Computed values

## Nb₂Cu₃S₈ (P3̄m1, #164)
PBEsol+DMFT results
largest lasting moment of a d shell in the paramagnet: 0.074 μB
largest instantaneous moment of a d shell: 1.651 μB
mass enhancement of the quasiparticles: 1.036

## InSbS₃ (P3m1, #156)
r2SCAN+SOC results
remark: doubtful: it includes the strain energy of another functional's geometry
formation energy: -0.50 eV/atom

## Sc₃SiS₂ (Immm, #71), -1% equibiaxial strain in (001)
HSE results
volume: 18.3 Å³/atom

## Ga₂B₃N₃P₂ (I4̄m2, #119)
TM results
volume: 10.0 Å³/atom

## ZrO₂ (Pca2₁, #29), shear strain of +4.5% between the [010] and [100] directions
GGA-PBEsol results
remark: doubtful
electron effective mass: 1.77 m_e

## Ti₂LaNaO₆ (P4/mmm, #123), -1.6% [110] uniaxial strain
r²SCAN results
volume: 11.6 Å³/atom

## L10 FeNi
MS-B86bl results
density of states within about 0.2 eV of the Fermi level: 0.616 states/eV per atom
mean Fermi velocity: 5.042 10⁵ m/s
spin polarisation near the Fermi level: -50.52 %
largest spin moment on one atom: 2.787 μB
expt.: Fe0.5Ni0.5 (alloy, Fm-3m): ordered moment 2.6 μB (for Fe, neutron diffraction and magnetometry)

## AgYSi (P6₃/mmc, #194)
rev-vdW-DF2 results
volume: 20.6 Å³/atom

## Au₄Ge (I4/m, #87)
GGA-PBEsol results
lowest optical phonon at the zone centre (negative if imaginary): 55.99 cm⁻¹

## C16H12N2O8PtS4 (P-1), at 8 GPa
HSE06+D3(BJ) results
calculated band gap: 1.83 eV

## Al₃AgIrCo (I4/mmm, #139)
PET-OMat-S (machine-learned potential) results
lowest optical phonon at the zone centre (negative if imaginary): 63.80 cm⁻¹

## ZnCuPtSc (F4̄3m, #216)
HSE results
density of states within about 0.2 eV of the Fermi level: 0.390 states/eV per atom
mean Fermi velocity: 8.283 10⁵ m/s

## Sc₂Fe₆N (P4/mmm, #123)
GGA-PBEsol results
density: 6.953 g/cm³
mean distance to the nearest neighbour: 2.190 Å
lattice constant a: 3.945 Å
lattice constant c: 6.736 Å
mean distance from the Sc site to its 12 nearest neighbours: 2.661 Å

## antiperovskite SnCa₃O, -0.75% [111] uniaxial strain
HSE12s results
volume: 22.4 Å³/atom
expt.: unstrained SnCa3O (Pm-3m): volume 22.59 Å³/atom (diffraction)

## Sb4S3 (R-3m), +2% biaxial strain in the (0001) plane
vdW-DF-cx results
calculated band gap: 0.00 eV

## Nb₂Zr₂CN (P3m1, #156)
r²SCAN results
density of states within about 0.2 eV of the Fermi level: 0.628 states/eV per atom

## HfAg₂Cs₂Se₄ (C222, #21)
PET-OMat-S (machine-learned potential) results
lowest optical phonon at the zone centre (negative if imaginary): 24.97 cm⁻¹

## CsCl-type ScP
mBEEF results
remark: doubtful
mean Fermi velocity: 3.463 10⁵ m/s

## GeSi₉C₂ (P3m1, #156)
HSE results
calculated band gap: 0.00 eV

## C₇H₅P (Pc, #7), P = 1.5 GPa
r2SCAN+D3(BJ) results
volume: 10.5 Å³/atom

## SrCaPd2O6 (Amm2), -1.6% uniaxial strain along [010]
GGA-PBEsol results
hole mass (harmonic mean over directions): 2.139 m_e
energy relative to the unstrained cell: 2.595 meV/atom
uniaxial stress, positive in tension: -4.380 GPa

## SnNiHf half-Heusler
BLYP results
volume: 19.8 Å³/atom
expt.: volume 18.77 Å³/atom (diffraction)

## Co₂Ta (Fd3̄m, #227)
MS0 results
remark: doubtful
volume: 12.6 Å³/atom
expt.: volume 12.59 Å³/atom (diffraction)

## ZnHg₂Cd₂Se₃S₂ (Cm, #8), -1% equibiaxial strain in (100)
HSE results
calculated band gap: 0.99 eV

## MnNiSn (P63/mmc)
MACE-MPA-0 (machine-learned potential) results
elastic constant C44: 32.83 GPa
Poisson's ratio (Hill average): 0.364
longitudinal speed of sound in a polycrystal: 4.271 km/s
transverse speed of sound in a polycrystal: 1.977 km/s
elastic Debye temperature: 266.6 K

## Mg3Zn4Se7 (R3m)
HSE results
electron effective mass: 0.16 m_e

## Ti₂BiNaO₆ (R3, #146), biaxially strained by +2.4% in the (0001) plane, cell otherwise fixed
GGA-PBEsol results
electron effective mass: 0.86 m_e

## In3S4 (C2/m)
GGA-PBEsol results
density of states within about 0.2 eV of the Fermi level: 0.176 states/eV per atom

## InAl4As4Sb (I-4m2)
GFN1-xTB (tight binding) results
volume: 23.2 Å³/atom

## C₃H₂₀N₄O₁₀ (Fmm2, #42), P = 4 GPa
PET-OMat-S+D3(BJ) (machine-learned potential) results
volume: 7.1 Å³/atom
expt.: C3H20N4O10 (Fmm2) at ambient pressure: volume 8.10 Å³/atom (diffraction)

## Mg5Sc3 (Cmmm)
HSE results
volume: 23.1 Å³/atom

## Rh3AgCu4 (P2/m)
PET-OMat-S (machine-learned potential) results
formation energy: 0.10 eV/atom